Computed values

With r²SCAN, we obtain for Ag2CdSiSe2S2 in #42 a distance to the next valence band of 0.60 eV.

With r²SCAN, we obtain for Li2UO4 (lithium uranate) in #62 a volume of 11.6 Å³ per atom. When it is measured, the volume is 11.73 Å³/atom (diffraction).

Calculations on La3BiTe2 in Immm with r2SCAN+rVV10 yield a states at Fermi level with spin-orbit coupling of 0.56 per eV per atom.

With r²SCAN, we obtain for Hf2ZrCo2Pd2As4 in Pm a net magnetic moment of 0.00 μB per atom.

With r²SCAN, we obtain for Li2P2S6 in #12 an electron mass (along b) of 1.2 m_e, an electron mass (at 16° from the normal to the bc plane) of 1.3 m_e and an electron mass (at 16° from c) of 3.3 m_e.

With r2SCAN+rVV10, we obtain for GdHBrF in #166 a field gradient Vzz (Gd) of 6.13 ×10²¹ V/m², a field gradient's asymmetry (Gd) of 0.00, a quadrupole coupling size (Gd) of 188 MHz, a highest NQR line (Gd) of 94.2 MHz, a field gradient Vzz (H) of -0.50 ×10²¹ V/m² and a field gradient's asymmetry (H) of 0.00.

With r²SCAN, we obtain for Na4BaHg3F12 in #204 a formation energy of -2.52 eV per atom.

Calculations on Ca3Ir4Si4 in #71 with r²SCAN yield a plasma frequency of 3.59 eV, a rms Fermi velocity of 4.92 ×10⁵ m/s, a resistivity times mean free path of 20.5 ×10⁻¹⁶ Ω m², a lowest plasma frequency of 2.32 eV, a highest plasma frequency of 4.97 eV and a resistivity times mean free path along best axis of 12.4 ×10⁻¹⁶ Ω m².

Calculations on AcMn2SnO6 in #1 with HSE yield a calculated band gap of 2.60 eV.

Calculations on NaCdF4 in #14 with HSE yield a calculated least direct gap of 1.54 eV.

With r²SCAN, we obtain for La4HfN5 in #79 a resistivity times mean free path along worst axis of 40.4 ×10⁻¹⁶ Ω m².

With r²SCAN, we obtain for Mg2InNbO6 in #146 a shear modulus of 82.2 GPa, a Young's modulus of 211 GPa, a Poisson ratio of 0.29, a density of 5.22 g/cm³, a hydrostatic bulk modulus of 164 GPa and a universal anisotropy index of 0.13.